Q: What does GGA-PBEsol give for NiO in R-3m (ε_biax = +2% in the (0001) plane)?
A: The theoretical energy gap is 0.71 eV.
Measurements on unstrained NiO (R-3m) find a band gap of 4.0 eV (powder, O K-edge x-ray emission and absorption).